{"compound": "Rb7CaLu6F27", "space_group": "Imm2", "method": "DFT-r2SCAN", "remark": "without LO-TO splitting", "ω_max(Γ) [cm⁻¹]": 545}
{"compound": "CsBi3S5", "space_group": "Pnma", "method": "r²SCAN+rVV10", "remark": "without LO-TO splitting", "ω_max(Γ) [cm⁻¹]": 301}
{"compound": "Ag(NH3)Br", "space_group": "P21/m", "method": "r²SCAN+D4", "remark": "without LO-TO splitting", "ω_max(Γ) [cm⁻¹]": 3502}
{"compound": "Sc2Cr3O12", "space_group": "P213", "method": "DFT-r2SCAN", "remark": "without LO-TO splitting", "ω_max(Γ) [cm⁻¹]": 1053}
{"compound": "TlPd2Se3", "space_group": "R-3m", "method": "r²SCAN+rVV10", "remark": "without LO-TO splitting", "ω_max(Γ) [cm⁻¹]": 241}
{"compound": "NaIrS2", "space_group": "P-3m1", "method": "r²SCAN+rVV10", "remark": "without LO-TO splitting", "ω_max(Γ) [cm⁻¹]": 349}
{"compound": "PdAsP", "space_group": "C2", "method": "r²SCAN+rVV10", "remark": "without LO-TO splitting", "ω_max(Γ) [cm⁻¹]": 431}
{"compound": "Cs3BaF5", "space_group": "P-6m2", "method": "DFT-r2SCAN", "remark": "without LO-TO splitting", "ω_max(Γ) [cm⁻¹]": 336}
{"compound": "HfNI", "space_group": "Cmcm", "method": "r²SCAN+D4", "remark": "without LO-TO splitting", "ω_max(Γ) [cm⁻¹]": 670}
{"compound": "arsenopyrite-type RuSbTe", "space_group": "P21/c", "method": "DFT-r2SCAN", "remark": "without LO-TO splitting", "ω_max(Γ) [cm⁻¹]": 253}
{"compound": "ZrSiO4", "space_group": "I4_1/amd", "method": "DFT-r2SCAN", "remark": "without LO-TO splitting", "ω_max(Γ) [cm⁻¹]": 1011, "lab value": "highest zone-centre phonon = 1008 cm⁻¹ (zircon, tetragonal, Raman spectroscopy)"}
{"compound": "3R β-CuSCN", "space_group": "R3m", "method": "r²SCAN+D4", "remark": "without LO-TO splitting", "ω_max(Γ) [cm⁻¹]": 2203, "lab value": "highest zone-centre phonon = 2173 cm⁻¹ (3-layer polytype, powder, Raman)"}